Q: What does DFT-PBEsol give for monoclinic VTaNbC3 (C2, monoclinic)?
A: The average volume per atom is 10.3 Å3/atom.

Q: What does DFT-r2SCAN give for rhombohedral potassium lanthanum sulfide (R-3m, rhombohedral) (+3% uniaxial strain along [1-100])?
A: The average volume per atom is 29.6 Å3/atom.
When unstrained KLaS2 (R-3m) is measured, the volume is 28.79 Å³/atom (300 K, diffraction).

Task: estimate the DFT-r2SCAN result for PbHgSSe (P3m1).
Answer: average volume per atom 28.6 Å3/atom

Task: estimate the HSE12s result for cubic AgPdP (F-43m, cubic).
Answer: average volume per atom 16.7 Å3/atom

Q: What does MACE-MPA-0 (machine-learned potential) give for LaAgSi (I41md)?
A: The average volume per atom is 24.1 Å3/atom.

Q: What does DFT (LDA) give for orthorhombic TiWSi4 (F222, orthorhombic)?
A: The average volume per atom is 13.3 Å3/atom.

Task: estimate the DFT-r2SCAN result for monoclinic ordered AgGaTe0.5S1.5 (C2, monoclinic).
Answer: average volume per atom 23.5 Å3/atom

Task: estimate the TM result for hexagonal CdZrAg (P6_3/mmc, hexagonal).
Answer: average volume per atom 19.3 Å3/atom

Q: What does DFT (LDA) give for trigonal TiTaCSe2 (P3m1, trigonal)?
A: The average volume per atom is 16.0 Å3/atom.

Q: What does DFT-HSE06 give for tetragonal Ti2MoAl (P4_2/mmc, tetragonal)?
A: The average volume per atom is 15.8 Å3/atom.

Q: What does DFT-r2SCAN give for CdBeSeTe (Pmm2)?
A: The average volume per atom is 25.4 Å3/atom.

Task: estimate the MACE-MPA-0 (machine-learned potential) result for tetragonal SrNiAlGe2 (I4mm, tetragonal).
Answer: average volume per atom 19.6 Å3/atom